With PET-OMat-S (machine-learned potential), we obtain for orthorhombic AgCa in #63 an average volume per atom of 27.4 A^3/atom. Experiment gives it a volume of 27.22 Å³/atom (diffraction).
With PBE+D3(BJ), we obtain for monoclinic ZnMgI4 in #10 an average volume per atom of 32.4 A^3/atom.
With PBE+D3(BJ), we obtain for rhombohedral InB5N6 in #155 (remark: doubtful) a harmonic mean of the directional hole effective masses of 0.750 m₀.
Calculations on trigonal NbVCN in #156 (biaxially strained by +1.5% in the (11-20) plane) with PET-OMat-S (machine-learned potential) yield an average volume per atom of 10.2 A^3/atom.
Calculations on orthorhombic hafnium zirconate (HfZrO4) in #59 (pressure: 3 GPa) with GGA-PBEsol yield a unit-cell edge length a of 3.555 Å, a lattice parameter b of 3.555 Å, a lattice parameter c of 10.23 Å, a ρ of 8.567 g/cm³, a mean nearest-neighbor separation of 2.066 Å and a shortest bond length from Hf to its first coordination sphere of 2.061 Å.
Calculations on CoCuAl in Pm (at 2.5 GPa) with EAM (force field) yield an average volume per atom of 13.2 A^3/atom.
With PBE0@PBE, we obtain for a two-dimensional structure of moly disulfide (MoS2) a calculated direct band gap of 2.990 eV.
With GGA-PBEsol, we obtain for tetragonal rutile tin(IV) oxide a unit-cell edge length a of 4.771 Å, a lattice parameter c of 3.213 Å, a ρ of 6.844 g/cm³, a mean nearest-neighbor separation of 2.066 Å, a shortest bond length from O to its first coordination sphere of 2.066 Å and a largest O–ligand distance in the first coordination shell of 2.071 Å. Experimentally, it has a = 4.737, c = 3.186 Å (tetragonal) and a density of 6.95 g/cm³ (cassiterite, single crystal).
With SevenNet-l3i5 (machine-learned potential), we obtain for Cd2SeTe in P2 an isotropic shear modulus μ (Hill approximation) of 13.50 GPa and a Hill-averaged Young's modulus of 36.85 GPa.
Calculations on rhombohedral Ga5NP2As2 in #160 with MACE-MPA-0 (machine-learned potential) yield a formation energy of -0.26 eV atom⁻¹.
Calculations on a two-dimensional structure of MoWS4 (both in-plane lattice constants changed by +2%) with GGA-PBEsol yield a lowest optical-branch frequency at the BZ center (negative for an imaginary mode) of 138.3 cm^-1.
With GGA-PBE, we obtain for orthorhombic Co2Pd4Si3 in #38 (FM spin arrangement) a formation energy of -0.54 eV atom⁻¹.
With GGA-PBEsol, we obtain for GeSnO4 in Cmmm (remark: doubtful) an average high-frequency dielectric constant of 4.647 and a n∞ (orientational average) of 2.156.
With r²SCAN, we obtain for monoclinic Ti2MoHf3N6 in #12 a ρ of 10.50 g/cm³, a mean nearest-neighbor separation of 2.161 Å, a unit-cell edge length a of 9.854 Å, a lattice parameter b of 4.407 Å, a lattice parameter c of 6.228 Å and a ∠(a, c) of the conventional cell of 108.4 °.
With HSE, we obtain for hexagonal ScInO3 in #194 a calculated band gap of 3.95 eV.
Calculations on a sheet of MoTiSe4 (on the lattice of HfTiSe4) with revPBE yield a DOS within ~0.2 eV of EF of 0.624 states/eV per atom, a near-EF spin polarization of 3.97 % and a largest atomic spin magnetic moment of 0.950 Bohr magnetons.
Calculations on monoclinic GeSi2N4 in #11 (+0.8% [001] uniaxial strain) with r2SCAN+D3(BJ) yield a calculated direct band gap of 4.115 eV.
Calculations on a sheet of PbSe with GGA-PBEsol yield a conduction-band effective mass of 0.11 m₀.
With r²SCAN, we obtain for tetragonal TaGeSi in #107 (+2% strain along the [110] axis, no transverse cell relaxation) a calculated band gap of 0.00 eV. In experiments on unstrained TaGeSi (phase not stated), the band gap is 0 eV (metallic, no gap).
With r²SCAN, we obtain for NaLaSn2O6 in Fm-3m (at 5 GPa) a conduction-band effective mass of 0.26 m₀.
With WC, we obtain for C14 Laves phase Fe2Nb in #194 (biaxially strained by +2% in the (0001) plane) a magnetic moment of 0.79 μB/atom.
Calculations on face-centered cubic elemental ruthenium with r²SCAN yield an average volume per atom of 13.6 A^3/atom. In the lab, Ru (P63/mmc) shows a volume of 13.57 Å³/atom (diffraction).
With GGA-PBE, we obtain for AlIn3As4 in P-43m (+1.5% shear strain between [110] and [001]) a strain-induced change in total energy of 0.661 meV/atom and a τ of 0.518 GPa.
Calculations on vacancy-ordered double perovskite cesium hexachlorotellurate(IV) (biaxially strained by -2% in the (001) plane) with r²SCAN yield a strain-induced change in total energy of 1.762 meV/atom and an average in-plane normal stress (+ tensile, − compressive) of -0.459 GPa.
Calculations on SrHgPBr in Pmm2 (+2% uniaxial strain along [001]) with HSEsol yield a calculated direct band gap of 1.647 eV.
Calculations on brookite titanium(IV) oxide in #61 ((001) in-plane biaxial strain of +1%, no out-of-plane cell relaxation) with RPBE yield a conduction-band effective mass of 1.83 m₀. In the lab, unstrained TiO2 (anatase, I41/amd) shows an electron mass of 1 m_e (approximate).
With vdW-DF-C09, we obtain for tetragonal CdKCsSe2 in #115 (with the lattice vectors of CsKMgSe2) a second-order elastic constant C33 of 56.83 GPa, a second-order elastic constant C44 of 4.88 GPa, a Poisson's ratio (Voigt–Reuss–Hill average) of 0.383, a longitudinal wave speed cL in a polycrystal of 3.067 km s⁻¹, a vt (polycrystal) of 1.336 km s⁻¹ and a Debye temperature derived from elastic moduli of 139.1 K.
Calculations on trigonal AlGaN2 in #156 with r²SCAN (remark: without LO-TO splitting) yield a highest phonon wavenumber at q = 0 (without LO–TO splitting) of 791 cm^-1.
Calculations on trigonal AlGa2P3 in #156 (biaxially strained by +0.5% in the (11-20) plane) with MACE-MPA-0 (machine-learned potential) yield an average volume per atom of 21.0 A^3/atom.
Calculations on rhombohedral GaTlSSe in #160 with SevenNet-l3i5 (machine-learned potential) yield a lowest optical-branch frequency at the BZ center (negative for an imaginary mode) of 39.02 cm^-1.
With r²SCAN, we obtain for monoclinic VNaO2 in #12 a magnetic moment of 0.50 μB/atom.
With HSE06@PBE, we obtain for monoclinic LuYSi2O7 in #5 (+2.25% [010] uniaxial strain) a calculated direct band gap of 6.680 eV.